DFT results

| crystal | space group | system | theory | remark | ω_max(Γ) [cm^-1] | experimental value |
|---|---|---|---|---|---|---|
| Cu4ZrS4 | I-42m, No. 121 | - | DFT-PBEsol | without LO-TO splitting | 436 | - |
| Nb2Co | I4/mcm | -3% biaxial strain in the (110) plane | DFT-r2SCAN | without LO-TO splitting | 346 | - |
| LaYV2O8 | I-4m2 | at 12 GPa | DFT-r2SCAN | without LO-TO splitting | 971 | - |
| ordered In0.6Al0.4P0.2As0.8 | R3m, No. 160 | - | PET-MAD-S 1.6 (machine-learned potential) | without LO-TO splitting | 373 | - |
| Cu2CrS4 | P-42m, No. 111 | +1% equibiaxial strain in (001) | r2SCAN+rVV10 | without LO-TO splitting | 478 | - |
| aluminum oxide | P63/mmc, No. 194 | - | DFT-r2SCAN | without LO-TO splitting | 858 | Al2O3 (corundum, R-3c): highest zone-centre phonon = 751 cm⁻¹ (ceramic, Raman backscattering) |
| InB4N5 | I-4m2, No. 119 | - | DFT-PBEsol | without LO-TO splitting | 1130 | - |
| HfNi5Al4 | P4/mmm, No. 123 | - | DFT-PBEsol | without LO-TO splitting | 375 | - |
| BaAg2Ga | R-3m | - | SevenNet-l3i5 (machine-learned potential) | without LO-TO splitting | 125 | - |
| Ag2SCl6 | C2/m, No. 12 | - | DFT-HSE06 | without LO-TO splitting | 306 | - |
| CoPt7 | I4/mmm, No. 139 | - | EAM (force field) | without LO-TO splitting | 200 | - |
| Cs2InBiIBr5 | P1 | - | DFT-r2SCAN | doubtful; without LO-TO splitting | 146 | - |
| ordered Sc0.4In0.2Al0.4N | R-3m, No. 166 | at 4 GPa | DFT-r2SCAN | without LO-TO splitting | 748 | - |
| Hf4CB3 | P4/mmm, No. 123 | - | MACE-MPA-0 (machine-learned potential) | without LO-TO splitting | 499 | - |
| HgPbSe | P3m1, No. 156 | - | DFT-r2SCAN | without LO-TO splitting | 132 | - |
| ordered Sr0.25Ca0.75Te0.5S0.5 | Cmmm, No. 65 | (001) biaxial strain, ε_∥ = +1.5%, ε_⊥ = 0 | DFT-r2SCAN | without LO-TO splitting | 255 | - |
| BaAg2TiF8 | P2/m, No. 10 | at 8 GPa | DFT-r2SCAN | without LO-TO splitting | 618 | - |
| CrGeF6 | R-3, No. 148 | - | DFT-r2SCAN | doubtful: this method may have relaxed the cell to another structure than the given one; without LO-TO splitting | 643 | - |
| ZrCoZn | Cmcm, No. 63 | +1.6% [001] uniaxial strain | DFT-PBEsol | without LO-TO splitting | 258 | - |
| MoSi2-type Au2Al | I4/mmm | - | DFT-PBEsol | without LO-TO splitting | 200 | - |
| YGaH6 | R-3m, No. 166 | +1% equibiaxial strain in (0001) | DFT-r2SCAN | without LO-TO splitting | 1631 | - |
| MnAg2SnTe4 | I-42m, No. 121 | - | DFT-r2SCAN | without LO-TO splitting | 190 | - |
| strontium gallate | P21, No. 4 | - | DFT-PBEsol | without LO-TO splitting | 763 | - |
| TiRh2Al | Fm-3m, No. 225 | - | DFT-HSE06 | without LO-TO splitting | 310 | - |